Formula & Space group & System & lab value & Functional & Calculated bandgap energy [eV] \\
\hline
rhombohedral HfZr$_2$S$_6$ & No. 148 & ultrathin sheet, 1-layer slab & - & optB88-vdW & 1.26 \\
tetragonal Tl$_2$CdGeS$_4$(100) surface & No. 121 & 11.5 Å slab & - & DFT (LDA) & 0.95 \\
hexagonal Ta$_2$Ni$_3$Zn(10$\bar{1}$0) surface & No. 194 & 12.6 Å slab & - & DFT-HSE06 & 0.00 \\
SrPd2Si2 & I4/mmm & (100) surface, 6.4 Å film & - & HSEsol & 0.00 \\
BeAg₂I₄ (101) & I4̄2m & 5.6 Å thick layer & - & DFT-r2SCAN & 3.40 \\
monoclinic Cd$_2$Hg$_3$S$_2$Se$_3$ & No. 8 & - & - & DFT-HSE06 & 0.64 \\
monoclinic TiS$_2$ & No. 12 & ultrathin sheet, N = 2 layers & TiS2 (P-3m1): band gap = 1.0 eV (film, 1 layer, ARPES) & HSE06+D3(BJ) & 0.66 \\
trigonal Co$_2$In$_3$(10$\bar{1}$0) surface & No. 164 & 11.3 Å slab & - & DFT-PBEsol & 0.00 \\